When C2F4 (P2_1/c, no. 14) (at a pressure of 6 GPa) is calculated with rev-vdW-DF2, the V/N is 10 Å^3/atom.
When Sr2ScTaO6 (P4/mmm) is calculated with DFT-PBEsol, the V/N is 13 Å^3/atom.
When AlB2N2P (P3m1, no. 156) is calculated with BEEF-vdW, the V/N is 10 Å^3/atom.
We ran MACE-MPA-0 (machine-learned potential) on Ce2CuO4 (I4/mmm, no. 139) and found that its V/N is 13 Å^3/atom.
We ran EAM (force field) on CoCu3Al6 (P3m1, no. 156) (uniaxial strain ∥ [1-100]: -1.5%) and found that its V/N is 16 Å^3/atom.
We ran DFT-PBEsol on VWGe4 (C2/m, no. 12) ((100) plane strained biaxially by -0.8%) and found that its V/N is 14 Å^3/atom.
We ran DFT-r2SCAN on Cd4S2SeTe (P3m1, no. 156) (uniaxial strain ∥ [0001]: -2%) and found that its V/N is 28 Å^3/atom.
We ran MACE-MPA-0 (machine-learned potential) on ZrRuSi (P-62m) and found that its V/N is 16 Å^3/atom. In the lab, ZrRuSi (P-62m) shows a volume of 15.78 Å³/atom (diffraction).
When HfCo2P2 (P-3m1, no. 164) is calculated with DFT-r2SCAN, the V/N is 14 Å^3/atom.
We ran HSE06+D3 on C6H6N2O4S (Cc, no. 9) (at a pressure of 4.5 GPa) and found that its V/N is 9 Å^3/atom. When C6H6N2O4S (Cc) at ambient pressure is measured, the volume is 10.65 Å³/atom (291 K, diffraction).
We ran rVV10 on C6H8O4 (P1, no. 1) (at a pressure of 4 GPa) and found that its V/N is 7 Å^3/atom.
When LaCu3O4 (Pm-3n, no. 223) (at a pressure of 12 GPa) is calculated with DFT-PBEsol, the V/N is 11 Å^3/atom.
When SrHfO3 (Cmcm, no. 63) (uniaxial strain ∥ [100]: -1%) is calculated with DFT-r2SCAN, the V/N is 21 Å^3/atom.
When PbHg2S2Se (Cmc2_1, no. 36) is calculated with DFT-PBEsol, the V/N is 29 Å^3/atom.
When Pb2Sn6Se7S (Cm) is calculated with MACE-MPA-0 (machine-learned potential), the V/N is 29 Å^3/atom.
When AlMo (C2/m, no. 12) is calculated with vdW-DF, the V/N is 16 Å^3/atom.